Computed values

BN in F-43m, +3.6% uniaxial strain along [001] / TM / volume: 6.0 Å³/atom; vs experiment: unstrained BN (F-43m): volume 5.91 Å³/atom (diffraction)
Cs2HgGeSe4 in I-42m, No. 121 / SCAN+rVV10 / volume: 32.0 Å³/atom
CdZn2S3 in P31m / PET-OMat-S (machine-learned potential) / volume: 22.1 Å³/atom
B2 rhodium aluminide in Pm-3m, No. 221, +1% [110] uniaxial strain / HSE06 hybrid DFT / volume: 13.1 Å³/atom
CdZn2SSe2 in I-4m2, No. 119 / PET-OMAD-S (machine-learned potential) / volume: 23.0 Å³/atom
ZrSn2 in Cmcm, No. 63 / HSE06 hybrid DFT / volume: 22.8 Å³/atom
VGe2 in I4/mmm / HSE06 hybrid DFT / volume: 14.3 Å³/atom
Ba2OsBiO6 in R-3, No. 148 / DFT (PBEsol) (remark: not the ground state) / volume: 15.1 Å³/atom
In2Al3N5 in R-3m, No. 166 / r2SCAN meta-GGA / volume: 10.0 Å³/atom
Cu3AlS4 in I-42m, +2.25% uniaxial strain along [001] / PET-MAD-S 1.6 (machine-learned potential) / volume: 17.9 Å³/atom
SnSSe in I41md, +1.5% uniaxial strain along [110] / BLYP / volume: 28.6 Å³/atom
CsCl-type RhIn / DFT-LDA / volume: 15.8 Å³/atom; vs experiment: volume 16.32 Å³/atom (diffraction)